When Sc$_4$Y$_5$ (space group P6$_3$/mcm) is calculated with DFT-r2SCAN, the ΔE$_f$ is 0.08 eV per atom.
When AlIn$_2$O$_6$Sc (space group R3) is calculated with DFT-r2SCAN, the ΔE$_f$ is -2.65 eV per atom.
When Mg$_2$PtSr (space group Cmcm) is calculated with DFT-r2SCAN, the ΔE$_f$ is -0.64 eV per atom.
We ran DFT-r2SCAN on IrNi$_3$Zn$_4$ (space group Pmmm) and found that its ΔE$_f$ is -0.25 eV per atom.
We ran DFT-r2SCAN on LiBi (space group P4/mmm) and found that its ΔE$_f$ is -0.41 eV per atom.
We ran DFT-r2SCAN on AgGe$_2$O$_7$Zr (space group C2) and found that its ΔE$_f$ is -1.98 eV per atom.
We ran DFT-r2SCAN on BaF$_5$Rh (space group C2/c) and found that its ΔE$_f$ is -2.79 eV per atom.
We ran DFT-r2SCAN on Zr2Ru5B4 (space group Pbam) and found that its ΔE$_f$ is -0.60 eV per atom.
We ran DFT-r2SCAN on As$_3$SY$_4$ (space group I4/mmm) and found that its ΔE$_f$ is -1.97 eV per atom.
We ran DFT-r2SCAN on UAs (space group Pm-3m) and found that its ΔE$_f$ is -0.94 eV per atom. As measured, UAs (Fm-3m) has a formation enthalpy of -234.3 kJ/mol (298.15 K, National Bureau of Standards selected thermochemical value).
When Pd$_9$Si$_2$ (space group Pnma) is calculated with DFT-r2SCAN, the ΔE$_f$ is -0.45 eV per atom.
We ran r²SCAN+U on La$_4$O$_{30}$Si$_4$Ti$_9$ (space group C2/m) and found that its ΔE$_f$ is -3.42 eV per atom.
When La2SbTe (space group R-3m) is calculated with r²SCAN+rVV10, the ΔE$_f$ is -1.73 eV per atom.
When AlCsSe$_2$ (space group C2/c) is calculated with r²SCAN+rVV10, the ΔE$_f$ is -1.39 eV per atom.
We ran DFT-r2SCAN on Hf2Be17 (space group R-3m) and found that its ΔE$_f$ is -0.24 eV per atom.
When InIr$_2$Sc$_3$ (space group P4/mmm) is calculated with DFT-r2SCAN, the ΔE$_f$ is -0.94 eV per atom.